With r2SCAN, we obtain for a (101) slab of Tm₄ZrN₅ (C2/m) a vacuum work function of 1.95 eV. Calculations on a (0001) slab of La₄Ti₃O₁₂ (R3̄) with r2SCAN+rVV10 yield a surface formation energy of 1.16 J/m2. Calculations on BiSb2Te3 (P-3m1) with r2SCAN+rVV10 yield a mass density of 6.95 g cm⁻³, an energy relative to competing phases of 7 meV per atom, a crystal binding energy relative to isolated atoms of 2.77 eV atom⁻¹ and a density of states at the Fermi level of 0.01 per eV per atom. With r2SCAN, we obtain for Ag₂HgSnTe₄ (I4̄) an elastic shear modulus of 13 GPa and a Young's modulus of 36 GPa. With r2SCAN+rVV10, we obtain for SbTeSe3 (P-1) a heat of formation of -0.10 eV atom⁻¹. Calculations on Sm2Pd4Ga3 (Cmce) with phonons alone in r2SCAN, at 300 K yield an electron MFP at 300 K of 2.46 nm. With r2SCAN+DMFT at 600 K with a fixed double counting, we obtain for VCo (Pm-3m) (double counting: fixed, kelvin: 600, wavelength: 248) an Eg from paramagnetic DMFT optics of 0.0 eV. When CdC2O4 (P21/c) is measured, the volume is 11.66 Å³/atom (293 K, diffraction). With r2SCAN, we obtain for CdC2O4 (P21/c) an atomic volume of 11.8 Å³/atom. With r2SCAN, we obtain for FeCoSi (P-3m1) a largest site-resolved magnetic moment of 2.92 Bohr magnetons, a μ_0M_s of 1.09 T, an abs((N_↑ − N_↓)/(N_↑ + N_↓)) at EF of 100 % and an E(lowest non-FM order) − E(FM) of 70 meV per magnetic atom. In the lab, Al4C3 (R-3m) shows a volume of 11.42 Å³/atom (diffraction). With HSEsol, we obtain for rhombohedral aluminium carbide (R3̄m) an atomic volume of 11.3 Å³/atom. Calculations on tetragonal lanthanum vanadate with r2SCAN, on the structure from HSE06 yield an ion-clamped dielectric constant from the r2SCAN meta-GGA of 3.88. With r2SCAN, we obtain for lanthanum zirconate pyrochlore a maximum over directions of the r2SCAN lattice thermal conductivity (LTC) at 300 K of 2.44 W m⁻¹ K⁻¹. Calculations on Ga₂BiSb (I4̄2d) with r2SCAN+rVV10 yield an elastic shear modulus of 30 GPa and a Young's modulus of 75 GPa. Calculations on ZrAl3-type MgPd₃ with r2SCAN yield a bulk modulus of 144 GPa. Calculations on a (110) slab of ThAl₂ (Fd3̄m) with r2SCAN yield a vacuum work function of 3.86 eV. Calculations on ZnCoFe₄O₈ (R3m) with r2SCAN+U yield a mass density of 5.28 g cm⁻³ and an energy relative to competing phases of 10 meV per atom. With r2SCAN+U, we obtain for LiNiSnO4 (Imma) an elastic shear modulus of 65 GPa and a Young's modulus of 163 GPa. With strained cells' levels (r2SCAN, without spin-orbit coupling), we obtain for Cu₂AlBS₄ (I4̄) a deformation potential constant E1 for electrons of 2.6 eV. With r2SCAN, quasi-harmonic to first order, we obtain for In₄AsP₃ (Amm2) a r²SCAN orientation-averaged coefficient of linear thermal expansion at 300 K of 5.1 ppm/K, a linear thermal expansivity α averaged from 300 K to 1000 K using the r2SCAN meta-GGA of 5.7 ppm/K, an average Grüneisen parameter at 300 K (r2SCAN) of 0.69 and an αV BT (300 K, r²SCAN) of 0.98 MPa/K. With Boltzmann equation in the hybrid HSE06, with Mg's mass set to 200.6, we obtain for MgHg₄Te₅ (I4̄) (temperature: 300, grain: 20, mass of: Mg, mass: 200.6) a wave-like tunneling fraction of κL at 300 K from the HSE06 Boltzmann transport equation with one element's atomic mass altered of 7.17 %, a Γ_4ph/Γ_total of heat-carrying modes (300 K, BTE, HSE06, modified mass for one element) of 39.1 %, a 50% heat accumulation mean free path Λ50 at 300 K from the Boltzmann transport equation (HSE06, mass substitution on one element) of 84.1 nm, an a-axis lattice thermal conductivity at 300 K (BTE, HSE06, atomic mass of one element modified) of 1.33 W m⁻¹ K⁻¹, a BTE-calculated LTC along the b axis at 300 K using the HSE06 hybrid functional with one element assigned a different mass of 1.33 W m⁻¹ K⁻¹ and a HSE06 phonon thermal conductivity in the c direction at 300 K from the Boltzmann transport equation with the mass of one atomic species changed of 1.25 W m⁻¹ K⁻¹. Calculations on Ca3Al2O6 (R3) with HSE06 yield a theoretical band-gap energy of 5.17 eV. Calculations on Ti₂Sn₃O₁₀ (Cmm2) with at 0 K, r2SCAN yield a largest clamped electro-optic coefficient of 4.36 pm/V, a largest clamped electro-optic figure of merit n³r/ε with ε along the field of 0.57 pm/V and a clamped (n³r)_max of 49.7 pm/V. With HSE06+D3, we obtain for Cu₂GeTe₂Se (Cmc2₁) a net magnetic moment μ of 0.00 μB per atom. Calculations on ScInTe₃ (R3m) with HSE06 yield a theoretical Eg^dir of 1.31 eV and a theoretical band gap including spin-orbit coupling of 0.92 eV. With r2SCAN, we obtain for CaCu₃Pt₄O₁₂ (Im3̄) a heat of formation of -0.93 eV atom⁻¹. Calculations on CuCd₂GaTe₄ (I4̄2m) with HSE06 yield a HSE06 lattice thermal conductivity in the a direction at 300 K from the phonon BTE of 4.19 W m⁻¹ K⁻¹, a BTE-calculated LTC along the b axis at 300 K using HSE06 of 4.19 W m⁻¹ K⁻¹, a BTE-predicted c-direction phonon thermal conductivity κph at 300 K in HSE06 of 4.27 W m⁻¹ K⁻¹, a phonon mean free path at which the normalized cumulative κL reaches 0.5 (BTE with HSE06, T = 300 K) of 106.5 nm, a HSE06-BTE average κ_lat at 300 K with no isotope scattering of 4.27 W m⁻¹ K⁻¹ and a HSE06-BTE ratio of four-phonon to total scattering for heat-conducting modes at T = 300 K of 16.3 %. With r2SCAN, we obtain for LaMnPN (P4/nmm) a width of the photon-energy range with indefinite permittivity of 0.00 eV, a C* (CIE L*C*h) of 5, a lightness L* of 61, a CIELAB red–green component of 3, a b* value of -4 and a minimum plasma energy over polarizations of 0.81 eV. With r2SCAN+rVV10, we obtain for TlHfTe₂ (R3̄m) a net magnetic moment μ of 0.00 μB per atom. With r2SCAN, we obtain for Na₃MgTl₄ (I4/mmm) a bulk modulus of 25 GPa. With r2SCAN, we obtain for Sc₄PtGe₃ (Pmm2) an atomic volume of 19.2 Å³/atom. Calculations on rhombohedral lanthanum tungsten nitride with HSE06 yield a net magnetic moment μ of 0.00 μB per atom. With r2SCAN+rVV10, we obtain for Ga₃O₃(PO₄) (R3m) a bulk modulus of 177 GPa.